Computed values

Within GGA-PBEsol, the point defect $\mathrm{Bi_{Sn}}$ in rock salt SnP (Fm$\bar{3}$m) (1 in 16) is found to have a lattice constant a of 5.532 Å, a mean distance from the doped site to its 6 nearest neighbours of 2.823 Å and a change in volume per atom of 0.903 %.

Within AM05, the point defect $\mathrm{Zn_{Ni}}$ (4-fold site) in LaNi$_{2}$As$_{2}$ (Cmme) (1 in 12) (remark: doubtful: it includes the strain energy of another functional's geometry) is found to have a substitution energy of 0.5 eV.

ilmenite MgSnO$_{3}$ was studied in r²SCAN+D3(BJ)-ATM, where its computed smallest direct gap equals 3.780 eV.

BaSi (Cmcm) was studied in PET-OMat-S (machine-learned potential), where its energy of formation equals -0.4 eV/atom. In experiments on it, the formation enthalpy is -100 kJ/mol (give or take 0.03, by Knudsen effusion).

B substituting for C (next to 6 Ta) in Ta4NbC5 (C2/m) (1 in 15) was studied in MACE-MPA-0 (machine-learned potential), where its substitution energy equals -0.3 eV.

the (001) CrB-type CaSi surface (Cmcm) (5.8 Å film) was studied in r2SCAN meta-GGA, where its density of states within about 0.2 eV of the Fermi level equals 1.072 states/eV per atom.

GeSi3C3Sn (P3m1) was studied in PET-OMat-S (machine-learned potential), where its lowest optical phonon at the zone centre (negative if imaginary) equals 86.86 cm⁻¹.

Within rVV10, ordered HfSSe$_{0.5}$Te$_{0.5}$ (P3m1) (remark: doubtful) is found to have a density of states within about 0.4 eV of the Fermi level of 0.210 states/eV per atom.

Within GGA-PBEsol, an ultrathin sheet of TiPtSe$_{3}$Te is found to have an energy of formation of -0.7 eV/atom.

Hf$_{3}$ZrCN$_{3}$ (R3m) was studied in r2SCAN meta-GGA, where its density of states within about 0.2 eV of the Fermi level equals 0.276 states/eV per atom.

Within GGA-PBEsol, ordered PbS$_{0.5}$Se$_{0.5}$ (R$\bar{3}$m) is found to have a lattice constant a of 4.245 Å and a lattice constant c of 20.79 Å.

The neutral point defect $\mathrm{Vac_{Zr}}$ (next to 6 N) in Zr$_{3}$CN$_{2}$ (P$\bar{3}$m1) (24-atom cell, from the pure elements) was studied in PET-OMat-S (machine-learned potential), where its defect formation energy equals 3.7 eV.